Q: What does DFT-PBEsol give for GaAlNAs in P3m1, No. 156 (-1.6% isotropic strain within the (0001) plane)?
A: The average DOS within approximately ±0.2 eV of the Fermi level is 0.155 states/eV per atom, the strain energy per atom is 5.565 meV per atom and the direction-averaged in-plane stress σ_ip (positive for tension) is -3.177 GPa.

Q: What does DFT-PBEsol give for SrO2 in Cmcm?
A: The ΔE_f is -1.98 eV per atom.
Measurements on SrO2 (I4/mmm) find a formation enthalpy of -154 kcal/mol (298 K).

Q: What does DFT (LDA) give for Ni2GaBi in Pmc21, No. 26?
A: The average volume per atom is 15.5 Å3/atom.

Task: estimate the GW (G₀W₀@LDA) result for tetragonal lead titanate.
Answer: computed band gap 3.19 eV

Q: What does vdW-DF2 give for Cu2SSe in P3m1 (+1.5% biaxial strain in the (0001) plane)?
A: The average DOS within approximately ±0.4 eV of the Fermi level is 0.320 states/eV per atom.

Q: What does DFT-r2SCAN give for Si8C3Ge5 in Pm, No. 6?
A: The a-axis lattice constant is 5.973 Å, the length of lattice vector b is 3.672 Å, the unit cell dimension c is 12.59 Å, the ρ is 3.753 g/cm^3, the avg. NN distance r_NN is 2.115 Å and the cell angle beta (conventional cell) is 90.21 deg.

Task: estimate the HSE03 result for a two-dimensional structure of germanium telluride (under an in-plane biaxial strain of -0.5%).
Answer: EA 3.39 eV

Task: estimate the DFT-r2SCAN result for rock-salt calcium sulfide in Fm-3m, No. 225.
Answer: average volume per atom 23.2 Å3/atom
In experiments on it, the volume is 23.03 Å³/atom (diffraction).

Task: estimate the HSE06@PBE result for zirconium nitride fluoride in F-43m, No. 216 (-0.5% axial strain in the [001] direction).
Answer: computed band gap 4.90 eV

Q: What does DFT-r2SCAN give for ordered SrHf0.5Zr0.5O3 in I4/m, No. 87?
A: The computed smallest valence-to-conduction band gap at the same k-point is 4.502 eV.

Q: What does DFT-PBEsol give for Co2AuNiAs2 in P-62m, No. 189 (remark: doubtful: the average over energy may be far from the value at the Fermi level itself, and can even change the other way)?
A: The average DOS within approximately ±0.4 eV of the Fermi level is 0.893 states/eV per atom.

Task: estimate the MACE-MPA-0 (machine-learned potential) result for ordered InGa0.5Al0.5O3 in R3, No. 146.
Answer: bulk modulus B 180 GPa

Task: estimate the DFT-PBE result for ordered PdCuIn0.5Ga0.5 in P-6m2, No. 187.
Answer: ΔE_f -0.29 eV per atom

Q: What does Stillinger-Weber (force field) give for ordered Cd0.875Zn0.125S in P3m1, No. 156?
A: The average volume per atom is 24.1 Å3/atom.

Task: estimate the DFT-HSE06 result for TiMo3S4Te4 in P3m1, No. 156.
Answer: computed band gap 0.00 eV

Q: What does DFT-PBEsol give for Cd6Se5Te in Cm, No. 8 (+1.5% isotropic strain within the (010) plane)?
A: The strain energy per atom is 2.532 meV per atom and the direction-averaged in-plane stress σ_ip (positive for tension) is 1.049 GPa.